Formula & Symmetry & Case & Functional & Result & measured \\
\hline
KCrHfS$_4$ & P2/m & - & r2SCAN meta-GGA & volumetric mass density 3.87 g/cc; E$_{coh}$ 4.77 eV atom⁻¹ & - \\
brannerite-type thorium titanate & - & - & r2SCAN+rVV10 & formation energy from the elements -3.66 eV atom⁻¹ & formation enthalpy -3095 kJ/mol (brannerite, drop solution calorimetry) \\
LuCoC & P4$_2$/mmc & - & r2SCAN+rVV10 & net spin moment 0.06 μ_B/atom & - \\
Lu$_2$PtSi & Fm-3m & - & r2SCAN meta-GGA & formation energy from the elements -0.91 eV atom⁻¹ & - \\
BaPtP & P-6m2 & - & r2SCAN+rVV10, for the best-conducting or the mean polarisation & interband onset energy (interband ε₂ = 1, best-conducting or average polarisation) 0.80 eV; energy of the first plasmon for the polarisation of highest conductivity or averaged over polarisations 12.29 eV & - \\
BeTh$_2$O$_4$Se & Pbcm & - & HSE06 hybrid DFT & ε$_{inf}$ 5.33; lowest optical phonon frequency at Γ 44 cm-1; ω$_{max}$(Γ) with LO–TO splitting 815 cm-1 & - \\
Cu$_3$VTe$_3$S & R3m & - & r2SCAN meta-GGA & formation energy from the elements -0.41 eV atom⁻¹ & - \\
yttrium sulfide & C2/m & - & r2SCAN meta-GGA & mean atomic volume 25.9 Å3/atom & Y2S3 (P21/m): volume 23.57 Å³/atom (293 K, diffraction) \\
CsInO$_2$ & R-3m & temperature: 300, carriers: electrons, doping: 20 & r2SCAN meta-GGA & ratio of the maximum n-type power factor along the best axis to the worst-axis power factor at the same carrier concentration (AMSET, 300 K) 1.1; peak n-type ZT at 300 K with an assumed lattice thermal conductivity 0.09; electron deformation potential 4.6 eV; high-frequency dielectric constant ε$_∞$ used in the AMSET calculation 4.2; zero-frequency dielectric constant ε(0) given to AMSET 13.5; polar phonon effective energy ħω_eff 46 meV & - \\
Li4GaGe3 & P4/mmm & - & r2SCAN meta-GGA & volumetric mass density 4.23 g/cc; energy relative to the most stable decomposition products 70 meV per atom; E$_{coh}$ 2.87 eV atom⁻¹; Fermi-level density of states 0.27 per eV per atom & - \\
Ba$_6$Pb$_2$Bi & I4mm & - & r2SCAN meta-GGA & net spin moment 0.11 μ_B/atom & - \\
ThZnGa & Immm & - & r2SCAN+rVV10 & total solar absorptance of a smooth, flat surface 44 %; −Re(ε)/Im(ε) at a wavelength of 633 nm 0.00; reflectance at 633 nm 55 %; visible light transmittance of a film 10 nm thick 20 %; reflectance contrast between polarisations at 633 nm 7 points & - \\
CsBiF4 & P21 & - & rev-vdW-DF2 & volumetric mass density 5.00 g/cc; energy relative to the most stable decomposition products 31 meV per atom & - \\
MgIrSb & F-43m & - & r2SCAN meta-GGA & ρ$_{ph}$(300 K) along the best-conducting direction (r2SCAN) 15.41 uOhm cm; resistivity anisotropy ρ$_{max}$/ρ$_{min}$ (r2SCAN) 1; phonon-limited resistivity at 77 K from the Ziman formula (r2SCAN) 3.02 uOhm cm; phonon-limited (1/ρ)(dρ/dT) at T = 300 K from r2SCAN 0.35 % per K; Drude mean free time of electrons at 300 K from the r2SCAN functional 7.5 fs; ħω_p (r²SCAN) 6.51 eV & - \\
KY$_2$S$_3$ & P-3m1 & - & r2SCAN+rVV10 & mean atomic volume 23.8 Å3/atom & - \\
lithium hydride & P6$_3$/mmc & - & HSE06 hybrid DFT & theoretical smallest valence-to-conduction band separation at the same k-point 4.03 eV & - \\
SrHgSi & P6$_3$/mmc & - & r2SCAN meta-GGA & min. plasma freq. over all directions 0.95 eV; maximum plasma frequency over all directions 2.09 eV; v$_F$ (rms) 3.99 10⁵ m/s; bulk resistivity times mean free path, ρ$_{0λ}$ 77.0 10⁻¹⁶ Ω m²; resistivity × electron MFP, best axis 60.3 10⁻¹⁶ Ω m²; ρλ along the worst axis 173.0 10⁻¹⁶ Ω m² & - \\
YRuSi & Pnma & - & r2SCAN meta-GGA & net spin moment 0.00 μ_B/atom & - \\
Lu$_2$CBr$_2$ & R-3m & - & r2SCAN+D4 & mean atomic volume 22.3 Å3/atom & - \\
tantalum pentoxide & Cmmm & - & r2SCAN meta-GGA & ε$_{inf}$ 4.89; lowest optical phonon frequency -36 cm-1; ω$_{max}$(Γ) with LO–TO splitting 1008 cm-1; refractive index for light polarised along the slowest principal axis 2.44; largest principal value of Z*(Ta) 9.81 e & Ta2O5 (phase not stated): electronic permittivity 4.84 (from refractive index squared) \\
K$_3$BC$_2$N$_2$ & Imm2 & - & r2SCAN+rVV10 & net spin moment 0.00 μ_B/atom & - \\
LiCu$_2$VO$_4$ & P-42m & - & r2SCAN meta-GGA & theoretical energy gap 0.92 eV & - \\
LaAgSn2 & P4/mmm & - & r2SCAN, from the Fermi surface & average plasma frequency 5.03 eV & - \\
K$_2$BaTa$_2$O$_7$ & I4/mmm & - & r2SCAN meta-GGA & volumetric mass density 6.48 g/cc; energy relative to the most stable decomposition products -33 meV per atom; E$_{coh}$ 6.29 eV atom⁻¹ & - \\
LaBi$_3$S$_6$ & P2$_1$/c & - & r2SCAN+rVV10 & mean atomic volume 24.9 Å3/atom & - \\
bismuth sulfochloride & Pnma & - & r2SCAN+rVV10 & volumetric mass density 5.71 g/cc; energy relative to the most stable decomposition products 8 meV per atom; E$_{coh}$ 3.13 eV atom⁻¹ & density 6.04 g/cm³ (298 K, X-ray) \\
YThS$_2$ & P4/mmm & - & r2SCAN meta-GGA & volumetric mass density 7.13 g/cc; energy relative to the most stable decomposition products 36 meV per atom; E$_{coh}$ 6.11 eV atom⁻¹; Fermi-level density of states 0.56 per eV per atom & - \\
Tl$_4$BS$_3$Br & Cm & - & DFT (PBEsol) & volumetric mass density 6.88 g/cc & - \\
MgCdSn$_2$O$_6$ & R3 & - & HSE06 hybrid DFT & theoretical smallest valence-to-conduction band separation at the same k-point 3.34 eV; volumetric mass density 6.62 g/cc; energy relative to the most stable decomposition products 41 meV per atom & - \\
K2Ti(BO3)2 & R-3m & - & DD-r2SCANH & theoretical energy gap 5.11 eV & - \\
NiAs-type scandium monotelluride & - & - & r2SCAN meta-GGA & formation energy from the elements -1.34 eV atom⁻¹ & - \\
FePd$_5$CuIn & P4/mmm & - & r2SCAN meta-GGA & volumetric mass density 10.78 g/cc; energy relative to the most stable decomposition products -5 meV per atom; E$_{coh}$ 4.27 eV atom⁻¹; Fermi-level density of states 0.25 per eV per atom & - \\